We ran r2SCAN+SOC on monoclinic SrPb₅S₆ (space group C2/m) and found that its m_e* is 0.20 m₀.
We ran SevenNet-0 (machine-learned potential) on triclinic Sr₃Ca₅Ru₂N₈ (space group P1) and found that its atomic volume is 17.0 Å^3/atom.
We ran mBJ on hexagonal lanthanum indate (space group P6₃/mmc) (under biaxial strain of -2.4% in the (0001) plane) and found that its computed lowest direct bandgap is 4.284 eV.
When tetragonal PtAu₄ (space group I4/m) (under biaxial strain of +1.5% in the (100) plane) is calculated with r2SCAN+SOC, the computed E_gap is 0.00 eV.
When perovskite potassium zinc fluoride (space group Pm-3m) (pressurized to 15 GPa) is calculated with r2SCAN meta-GGA, the atomic volume is 11.6 Å^3/atom. In experiments on KZnF3 (Pm-3m) at ambient pressure, the volume is 13.29 Å³/atom (diffraction).
We ran SevenNet-l3i5 (machine-learned potential) on tetragonal TaTiW₃ (space group I4mm) (remark: without LO-TO splitting) and found that its top zone-centre optical mode is 230 cm⁻¹.
We ran BEEF-vdW on tetragonal W₂IrRu (space group P4/mmm) and found that its ρλ figure of merit for basal-plane transport is 5.086 10⁻¹⁶ Ω m² and its ρλ along the c-axis is 10.69 10⁻¹⁶ Ω m².
When trigonal TlInMo₂O₈ (space group P-3m1) is calculated with r2SCAN meta-GGA, the atomic volume is 18.4 Å^3/atom.
We ran r2SCAN+D3(BJ)-ATM on TiO2(B) (space group C2/m) (+1.5% shear strain between [001] and [010]) and found that its average high-frequency dielectric constant is 5.534 and its zero-frequency electronic refractive index (directional average) is 2.352. When unstrained TiO2 (anatase, I41/amd) is measured, the refractive index is 2.524 (at 589 nm, mean of principal indices). When unstrained TiO2 (rutile, P42/mnm) is measured, the electronic permittivity is 7.33 (low temperature).
When Tl2HgSiSe4 (space group I-42m) is calculated with HSE06 hybrid DFT, the computed E_gap is 1.45 eV.
We ran mBEEF on tetragonal Cu₅InGe (space group P4/mmm) and found that its computed E_gap is 0.00 eV.
We ran DD-RSH-CAM on hexagonal lanthana (+3% axial strain along [11-20] at fixed cross-section) and found that its computed E_gap is 6.31 eV. Measurements on unstrained La2O3 (hexagonal, P-3m1) find a band gap of 5.8 eV.
When ThOHF (space group R-3m) is calculated with SevenNet-0+D3(BJ) (machine-learned potential), the isotropic shear modulus μ (Hill approximation) is 12.92 GPa, the E_VRH is 35.98 GPa, the second-order elastic constant C11 is 162.1 GPa, the second-order elastic constant C12 is 122.3 GPa, the second-order elastic constant C13 is 6.41 GPa and the second-order elastic constant C33 is 50.75 GPa.
When rhombohedral Sn₃SeS₅ (space group R3) is calculated with SCAN+rVV10, the heat of formation is -0.48 eV/atom.
When monoclinic InScGaY₂N₅ (space group Cm) is calculated with r2SCAN meta-GGA, the computed lowest direct bandgap is 2.327 eV.
When triclinic Ca₂Si₃GeO₁₀ (space group P-1) is calculated with r2SCAN+rVV10, the atomic volume is 10.3 Å^3/atom.
We ran r2SCAN meta-GGA on orthorhombic K₂Li₄BiAs (space group Pmm2) and found that its heat of formation is -0.65 eV/atom.
We ran r2SCAN meta-GGA on monoclinic Hg₂InAlBr₄ (space group Cm) and found that its atomic volume is 34.7 Å^3/atom.
When tetragonal Rb₂PoCl₆ (space group I4/m) is calculated with DFT (PBEsol), the isotropic shear modulus μ (Hill approximation) is 3.58 GPa, the E_VRH is 9.56 GPa, the second-order elastic constant C11 is 16.92 GPa, the second-order elastic constant C12 is 5.30 GPa and the second-order elastic constant C13 is 6.86 GPa.
We ran r2SCAN+D3(BJ) on monoclinic SnPtS₂TeSe (space group C2/m) (remark: without LO-TO splitting) and found that its top zone-centre optical mode is 313 cm⁻¹.
We ran SevenNet-l3i5 (machine-learned potential) on BaIrSiO6 (space group P312) (-1% uniaxial strain along [11-20]) (remark: without LO-TO splitting) and found that its top zone-centre optical mode is 700 cm⁻¹.
We ran DFT-LDA on FeCr2S4 (space group C2/m) and found that its atomic volume is 12.6 Å^3/atom. Experiment gives FeCr2S4 (Fd-3m) a volume of 17.83 Å³/atom (diffraction).
We ran SOGGA on cubic Pb₂AlNbO₆ (space group Fm-3m) and found that its bulk elastic modulus is 188 GPa.
We ran HISS on tetragonal Cu₂AlBS₄ (space group I-4) ((001) in-plane biaxial strain of +1.6%, no out-of-plane cell relaxation) and found that its computed lowest direct bandgap is 3.519 eV, its ΔE vs. the undeformed cell is 5.295 meV per atom and its average in-plane normal stress (+ tensile, − compressive) is 3.139 GPa.
When Ba3CaTe4 (space group Cmmm) is calculated with PET-MAD-S 1.6+D3(BJ) (machine-learned potential), the bulk elastic modulus is 34 GPa.
When tetragonal AgAl₃As₂Te₂ (space group P-4m2) is calculated with DFT (PBEsol), the wavenumber of the lowest-lying optical phonon at the Brillouin zone centre (negative if imaginary) is 31.49 cm⁻¹.
When Pb2Zn2S3Te (space group Pm) is calculated with DFT (PBEsol), the wavenumber of the lowest-lying optical phonon at the Brillouin zone centre (negative if imaginary) is 39.80 cm⁻¹.
We ran r2SCAN meta-GGA on ZrO2 (space group P42/nmc) (at 5 GPa) and found that its isotropic shear modulus μ (Hill approximation) is 90.37 GPa, its E_VRH is 237.7 GPa, its second-order elastic constant C11 is 410.5 GPa, its second-order elastic constant C12 is 245.2 GPa and its second-order elastic constant C13 is 79.83 GPa. In experiments on ZrO2 (P42/nmc) at ambient pressure, the Young's modulus is 205 GPa (298 K, partially stabilised with 3 mol% Y2O3). In experiments on ZrO2 (monoclinic, P21/c) at ambient pressure, the shear modulus is 96 GPa (polycrystal, 298 K).
We ran r2SCAN meta-GGA on trigonal germanium telluride (space group P3m1) and found that its DOS near E_F (about ±0.4 eV) is 0.107 states/eV per atom.
When rhombohedral Li₄NI (space group R-3m) is calculated with DD-RSH-CAM, the computed lowest direct bandgap is 3.433 eV.
When orthorhombic PbSi₄C₅ (space group Imm2) is calculated with DFT (PBEsol) (remark: doubtful), the ε(0) is 12.6.
When SrCa3S4 (space group P4/mmm) (-0.75% uniaxial strain along [110]) is calculated with PET-OMat-S (machine-learned potential), the atomic volume is 24.5 Å^3/atom.